rev-vdW-DF2 predicts that α-germanium(II) selenide [Pnma, #62] (-3% [001] uniaxial strain) has a mean atomic volume of 23.3 Å³/atom. When unstrained GeSe (Pnma) is measured, the volume is 22.91 Å³/atom (diffraction).